We ran MACE-MPA-0 (machine-learned potential) on EuCa2Zn2 (Cmmm) (remark: without LO-TO splitting) and found that its ω_max(Γ) is 165 cm-1.
We ran PBEsol on Ni₄Zn₃Al (I4/mmm) (remark: without LO-TO splitting) and found that its ω_max(Γ) is 335 cm-1.
When Zr₂S₃Se (Pm) is calculated with rVV10 (remark: without LO-TO splitting), the ω_max(Γ) is 308 cm-1.
When Hf3S2Se2Te2 (P3m1) is calculated with r2SCAN+D3(BJ) (remark: without LO-TO splitting), the ω_max(Γ) is 294 cm-1.
When Ti2Nb2SeS (Imma) is calculated with rVV10 (remark: without LO-TO splitting), the ω_max(Γ) is 312 cm-1.
We ran SevenNet-l3i5 (machine-learned potential) on Ca2Zn2OSe2F2 (I4/mmm) (remark: without LO-TO splitting) and found that its ω_max(Γ) is 433 cm-1.
We ran r2SCAN+D3(BJ) on kawazulite (Bi₂Te₂Se) (-1.5% [11̄00] uniaxial strain) (remark: without LO-TO splitting) and found that its ω_max(Γ) is 157 cm-1. When unstrained Bi2Te2Se (R-3m) is measured, the highest zone-centre phonon is 157.7 cm⁻¹ (8 K, Raman scattering).
We ran PBEsol on Ta3MoV2C6 (P4mm) (remark: without LO-TO splitting) and found that its ω_max(Γ) is 728 cm-1.
We ran PBEsol on YSc₂Al₃N₆ (P3̄m1) (remark: without LO-TO splitting) and found that its ω_max(Γ) is 706 cm-1.
When TaAl (P6₃/mmc) is calculated with r2SCAN (remark: without LO-TO splitting), the ω_max(Γ) is 339 cm-1.
When InAs (P4/nmm) is calculated with rVV10 (remark: without LO-TO splitting), the ω_max(Γ) is 171 cm-1. In experiments on InAs (F-43m), the highest zone-centre phonon is 221.8 cm⁻¹ (polycrystal, 295 K, micro-Raman).
When Ti3MoIr2 (Cmmm) is calculated with PET-OMAD-S (machine-learned potential) (remark: without LO-TO splitting), the ω_max(Γ) is 275 cm-1.
We ran PBEsol on wolframite NiWO₄ (biaxially strained by +1% in the (001) plane) (remark: not the ground state; without LO-TO splitting) and found that its ω_max(Γ) is 822 cm-1. Experiment gives unstrained NiWO4 (monoclinic wolframite, P2/c) a highest zone-centre phonon of 892 cm⁻¹ (single crystal, 300 K, polarized Raman scattering).
We ran r2SCAN on B₃N₂P (I4̄m2) (pressurized to 10 GPa) (remark: without LO-TO splitting) and found that its ω_max(Γ) is 1084 cm-1.
We ran rVV10 on CSe₂ (Cmce) (pressurized to 1.5 GPa) (remark: without LO-TO splitting) and found that its ω_max(Γ) is 1230 cm-1.
When Ni2AuCd (P4/mmm) (-0.5% uniaxial strain along [100]) is calculated with BEEF-vdW (remark: without LO-TO splitting), the ω_max(Γ) is 206 cm-1.